Computed values

Ga7AlP2Sb6 (space group Cm) | B3LYP | calculated widest gap near the Fermi level: 0.231 eV | calculated gap between filled and empty levels: 0.231 eV
Pd-Ga-Cd compound Pd2Ga2Cd (space group P-3m1) | optPBE-vdW | density of states within about 0.4 eV of the Fermi level: 0.409 states/eV per atom
CuAl2-type NiTa2 | mBEEF | volume: 15.0 Å³ per atom [experiment: volume 15.55 Å³/atom (diffraction)]
ilmenite-type ZnTiO3 (space group R-3), Mg substituting for Zn, 1 in 8 | DD-r²SCANH | calculated widest gap near the Fermi level: 5.381 eV | calculated gap between filled and empty levels: 5.381 eV [experiment: undoped ZnTiO3 (R-3): band gap 3.1 eV]
Ti3Cu3S8 (space group R-3m), neutral Ti-on-Cu antisite (4-fold site), 28-atom cell, from the pure elements | PET-OMAD-S (machine-learned potential) | formation energy: -1.78 eV
Ca-La-Pt compound CaLa2Pt2 (space group P4/mbm) | HSE06 | density of states within about 0.2 eV of the Fermi level: 0.692 states/eV per atom
α-cristobalite germanium dioxide(101) surface (space group P4_12_12), 8.2 Å film | SCAN+rVV10 | electron affinity: 5.03 eV
copper metasilicate (space group Pmma), point defect Al_Si, 25% Al | r²SCAN+rVV10 (remark: not the ground state) | lattice constant a: 8.337 Å | lattice constant b: 2.846 Å | lattice constant c: 4.661 Å | mean distance from the doped site to its 4 nearest neighbours: 1.750 Å | change in volume per atom: -1.278 %
ZrNb2C3 (space group Immm), (010) surface, 4.5 Å film | PBEsol | work function: 3.27 eV
CdAg2GeSe3Te(010) surface (space group Cm), 4.2 Å film | HSE06 | calculated smallest direct gap: 2.565 eV
niobium titanium telluride NbTi2Te6 (space group C2/m) | optB88-vdW | density of states within about 0.4 eV of the Fermi level: 0.591 states/eV per atom
YZnPS (space group R-3m) | LDA | calculated band gap: 0.91 eV
Ti4Co3IrGe4 (space group Pm) | r²SCAN | density: 8.412 g/cm³ | mean distance to the nearest neighbour: 2.449 Å | lattice constant a: 6.229 Å | lattice constant b: 3.805 Å | lattice constant c: 7.089 Å | β of the conventional cell: 90.29 °
β-K2SO4-type barium orthosilicate, point defect Sb_Si, 1 in 4 | LDA (remark: doubtful: it includes the strain energy of another functional's geometry) | substitution energy: 6.64 eV
Sn3Pb3S4Se2 (space group P-1), point defect Ga_Sn (next to 3 S and 3 Se), 1 in 9 | r²SCAN (remark: doubtful: the cells may differ in a second way, such as a distortion that only some of them made, so their differences needn't come from the stated change) | substitution energy: 0.35 eV
potassium copper sulfide KCuS (space group P6_3/mmc) | r²SCAN+D3(BJ) | calculated widest gap near the Fermi level: 0.955 eV | calculated gap between filled and empty levels: 0.955 eV
Pt-In compound Pt5In (space group P-62m), point defect Co_Pt (next to 3 In and 9 Pt), 20% Co | HSE06 | density of states within about 0.4 eV of the Fermi level: 0.465 states/eV per atom | spin polarisation near the Fermi level: -16.54 % | net spin moment of the cell: 2.09 μB | largest spin moment on one atom: 2.115 μB
barium calcium selenide BaCa3Se4 (space group P4/mmm), (110) slab, 9.2 Å film | r²SCAN | surface energy: 0.34 J/m²
NbZr4CN4 (space group R-3m), point defect B_i×, 30-atom cell | r²SCAN | largest shift of a host atom: 0.529 Å
Rb2MgCl2I2 (space group I4/mmm), (100) surface, 12.7 Å film | r²SCAN+rVV10 | electron affinity: 1.67 eV
Mn-Fe-Ni compound MnFe2Ni3 (space group Amm2), (110) slab, 7.4 Å film | PBEsol | calculated band gap: 0.00 eV
nickel tin arsenide Ni5SnAs2 (space group Immm), (001) slab, 5.6 Å film | WC (remark: doubtful: it includes the strain energy of another functional's geometry) | surface energy: 1.52 J/m²
Al3In3As2Sb4 (space group Cm), point defect V_Al× (next to 1 As and 3 Sb), 36-atom cell, from the pure elements | SevenNet-0 (machine-learned potential) | formation energy: 1.07 eV
Ti4H3F5 (space group P-43m) | LDA | calculated band gap: 0.00 eV